Calculated properties

crystal, symmetry, system, method, remark, result, experiment
cubic ordered Mg0.75Hg0.25Te, P-43m, P = 6 GPa, DFT-r2SCAN, -, V/N 30 Å^3/atom, -
orthorhombic ordered Rb0.5K0.5HI2, I222, -, DFT-HSE06, without LO-TO splitting, top zone-centre optical mode 685 cm-1, -
Sr2Se5S, P1, -, DFT-HSE06, doubtful: it includes the strain energy of another functional's geometry, alloy formation enthalpy from the Pc parent compounds SrSe3 and SrS3 18.67 meV/atom, -
PbZrP2O8, P-3m1, -, SevenNet-0 (machine-learned potential), -, formation energy from the elements -2.5 eV per atom, -
orthorhombic tantalum diboride (TaB2), Pmmn, fixed WB2 cell, TM, -, electronic density of states near the Fermi level (within about 0.2 eV) 0.486 states/eV per atom, -
BaSr2Ca2Mg, I-4m2, -, HSE03, -, V/N 48 Å^3/atom, -
hexagonal BaZnBO3F, P-6, -, DFT-r2SCAN, -, V/N 14 Å^3/atom, volume 13.59 Å³/atom (diffraction)
HgZn2S2Se, Imm2, -, Stillinger-Weber (force field), without LO-TO splitting, top zone-centre optical mode 446 cm-1, -
rhombohedral Na6B2AsP3, R3, -, DFT-PBEsol, -, V/N 23 Å^3/atom, -
rhombohedral FeAuF6, R-3, (10-10) in-plane biaxial strain of -1.6%, r²SCAN+rVV10, -, V/N 13 Å^3/atom, -
D019 Fe3Sn, P63/mmc, -, HSE12s, "doubtful: the cells may be in different spin or electronic states, so their differences needn't come from the stated change; without LO-TO splitting", top zone-centre optical mode 260 cm-1, -
orthorhombic lutetium tantalate (LuTaO4), Cmc2_1, -, OFR2, -, me* 1.73 m0, -
tetragonal RhPtAl2, P4/mmm, -, optPBE-vdW, -, formation energy from the elements -1.0 eV per atom, -
monoclinic ordered Zn0.25Cd0.75S0.25Te0.75, Cm, -, Stillinger-Weber (force field), -, bulk modulus B 51 GPa, -
rhombohedral lead(II) selenide (PbSe), R-3m, -, DFT (LDA), doubtful: it relaxed to a cell whose proportions differ from the given one's by over 8%, V/N 29 Å^3/atom, PbSe (Fm-3m): volume 28.71 Å³/atom (diffraction)
orthorhombic W3Ta, Pmm2, -, EAM (force field), -, G_Hill 121.5 GPa; E_VRH 315.5 GPa; Voigt-Reuss-Hill Poisson ratio ν_VRH 0.298; longitudinal wave velocity of the polycrystalline aggregate 4.842 km/s; transverse elastic wave velocity in the polycrystal 2.596 km/s; θD from elastic constants 336.6 K, -
WTaAl10, P312, -, DFT-HSE06, -, frequency of the lowest Γ-point optical mode (negative values denote imaginary frequencies) 117.1 cm-1, -
monoclinic silicon (Si), C2/m, (001) in-plane biaxial strain of +1.5%, B3LYP, -, computed minimum direct band gap 1.561 eV, "unstrained Si (phase not stated): smallest direct gap 3.4 eV (4.2 K, at Γ point)"
tetragonal Al2BP2As, I-4m2, -, DFT-PBEsol, -, transverse elastic wave velocity in the polycrystal 4.144 km/s; θD from elastic constants 524.0 K, -
tetragonal Sr2IrAuC, P4/mmm, -, MS0, doubtful: it includes the strain energy of another functional's geometry, formation energy from the elements -0.3 eV per atom, -
trigonal LiSrZnF6, P312, (0001) in-plane biaxial strain of +1.5%, DFT-HSE06, -, computed E_gap 0.0 eV, -
tetragonal MnCuZn6, P4/mmm, -, DFT-HSE06, -, V/N 14 Å^3/atom, -
monoclinic ScBrI2, C2/m, -, DFT (LDA), -, V/N 32 Å^3/atom, -
CaZnCN, P4/nmm, -, MACE-MPA-0 (machine-learned potential), without LO-TO splitting, top zone-centre optical mode 1117 cm-1, -